Calculated properties

Crystal  Symmetry  Case  Theory  Remark  Result  lab value
Ge₂N₂O  Cc  (0 1 0)-oriented surface, film thickness 5.4 Å  SevenNet-0 (machine-learned potential)  -  γ_surf 1.0 J m-2  -
monoclinic GaInO₃  C2/m  (1 0 0)-oriented surface, film thickness 19.4 Å  PBE  -  γ_surf 0.4 J m-2  -
w-BN  -  (112̄0)-oriented surface, film thickness 6.4 Å  PBEsol  doubtful: it includes the strain energy of another functional's geometry  γ_surf 2.5 J m-2  -
orthorhombic FeS₂  -  (0 1 0)-oriented surface, film thickness 5.4 Å  HSE06  doubtful  CBM depth below vacuum 4.6 eV  -
BiSScTe₂  R3m  neutral Te(Bi) (site 2 of 2), 30-atom supercell  LDA  -  density of electronic states g(E) within roughly 0.4 eV on either side of the Fermi level 0.234 states/eV per atom  -
AgCu  -  (001)-oriented film, around 9 Å in thickness  LDA  -  work function φ 4.6 eV  -
Mg₂O₆SiTi  R3  -  PBE0  -  theoretical energy gap 5.8 eV  -
β-Ge3N4  P63/m  (0001) surface, 4.7 Å film  HSE06@PBE  -  theoretical direct gap Eg,dir 1.286 eV  -
N₂TaW  P6̄m2  neutral v(N), 36-atom supercell  PBE  -  density of electronic states g(E) within roughly 0.4 eV on either side of the Fermi level 0.313 states/eV per atom  -
CSi₃  P4̄m2  neutral v(Si) (next to 4 Si), 32-atom supercell  r2SCAN  -  average outward relaxation of the first-neighbor shell around the defect -0.231 Å; maximum change in position of a host atom 0.424 Å  -
ZrTaNb2N4  P3m1  (11-20) surface, 4.5 Å film  PBEsol  -  average nearest-neighbor distance ⟨dNN⟩ 2.029 Å; slab thickness d between the centres of the outermost atoms 2.995 Å; shortest interatomic contact 1.963 Å  -
CdPbTe₂  R3m  2D slab, number of layers: 1  HSE06@PBE  -  theoretical direct gap Eg,dir 1.669 eV  -
PdAl2  Fm-3m  (311) surface, 7.1 Å film  PBEsol  -  work function φ 4.5 eV  -
C11b NbSi₂  I4/mmm  (0 0 1)-oriented surface, film thickness 16.3 Å  r2SCAN  -  work function φ 4.2 eV  NbSi2 (P6222): work function 4.19 eV (298 K)
BiSb₃Se₆  -  2D slab  PBE  -  ionisation energy 5.5 eV  -
Sn2SiGe3N8  Pm  -  PBEsol  -  mean bond length at the Sn site for 4-fold coordination 2.009 Å; mean bond length at the Si site for 4-fold coordination 1.794 Å  -
Sn3S2Te2Se2  -  sheet  HSE06  -  theoretical energy gap 1.1 eV  -
Ga6BiPO14  R3m  -  WC  -  electron band mass 0.50 m₀  -
NbO₅Ta  Pmc2₁  Mo(Ta), 1-in-4 replacement  BLYP  doubtful: it includes the strain energy of another functional's geometry  energy of substitution 3.9 eV  -
Al₂NbRu₄Ti  R3̄m  -  PBEsol  doubtful  density of electronic states g(E) within roughly 0.4 eV on either side of the Fermi level 0.449 states/eV per atom  -
4H-CSi  P6₃mc  (101̄0)-oriented surface, 5.3-Å-thick slab passivated with hydrogen  PBE+D3(BJ)  -  ionisation energy 5.0 eV  -
3R-MoS₂  -  2D slab, number of layers: 1  PBEsol  -  ionisation energy 6.0 eV  MoS2 (2H monolayer, P63/mmc): ionisation energy 6.02 eV (monolayer, UPS)
Al₂As₃Ga₂In₄Sb₅  Pm  -  PET-OMAD-S (machine-learned potential)  -  volume 29 Å³/atom  -
ordered Mg₀.₂Zn₀.₈Te  Cm  neutral v(Te) (site 3 of 5), 30-atom supercell, referenced to the pure elements  r²SCAN+D3(BJ)  doubtful: it includes the strain energy of another functional's geometry  E_form 3.7 eV  -
O₂PbSn  P4/nmm  2D slab, 4L  PBE0@PBE  -  ionisation energy 4.2 eV  -
TaV  P21/m  (100) surface, 8.3 Å film  SevenNet-0 (machine-learned potential)  -  γ_surf 3.0 J m-2  -
In6AsSb5  P-4m2  neutral As-on-Sb antisite (site 1 of 3), 24-atom cell, from the pure elements  LDA  doubtful: it includes the strain energy of another functional's geometry  E_form 0.1 eV  -
AuCu₅Sn₂  Amm2  -  PET-OMAD-S (machine-learned potential)  -  compression modulus 112 GPa  -
In₃K  Fm3̄m  (1 1 0)-oriented surface, film thickness 8.0 Å  PBEsol  doubtful  density of electronic states g(E) within roughly 0.2 eV on either side of the Fermi level 0.436 states/eV per atom  -
rutile O₂V  P4₂/mnm  (1 0 0)-oriented surface, film thickness 11.5 Å  PBE  -  density of electronic states g(E) within roughly 0.2 eV on either side of the Fermi level 0.456 states/eV per atom; DOS spin polarization near EF 96.07 %; highest spin moment of any atom 1.016 μ_B  -
AlSb  F-43m  (110) surface, 8.8 Å film  HSE06@PBE  -  CBM depth below vacuum 3.8 eV  electron affinity 3.6 eV ((110) face, photoelectric threshold minus the band gap)
Ni2GeSi  P21  (001) surface, 4.6 Å film  PBEsol  -  work function φ 4.6 eV  -